Calculated properties

compound  space group  case  theory  average volume per atom [Å^3/atom]  lab value
Ca2Pd3AgGa4  P-4m2, tetragonal  (001) plane strained biaxially by +0.5%  PBEsol  18.8  -
Ag3HfF7  Cm, monoclinic  +2.4% uniaxial deformation along [100]  SevenNet-0 (machine-learned potential)  15.4  -
Cs3PSeS2  Cm, monoclinic  ordered Cm structure with 67% unlike-atom pairs  HSE06  37.2  -
gamma-MoC  P-6m2, hexagonal  -  MACE-MPA-0 (machine-learned potential)  10.3  -
In3Se4  R-3m, rhombohedral  external pressure of 4 GPa  BEEF-vdW  24.7  -
Al6C3N2  R-3m, rhombohedral  +0.5% uniaxial deformation along [1-100]  r2SCAN  11.2  unstrained Al6C3N2 (R-3m): volume 11.08 Å³/atom (diffraction)
MnP-type MoAs  Pnma, orthorhombic  +0.75% uniaxial deformation along [010]  PBEsol  15.9  -
Cu2Ge3  P6_3/mmc, hexagonal  -  PBEsol  16.0  -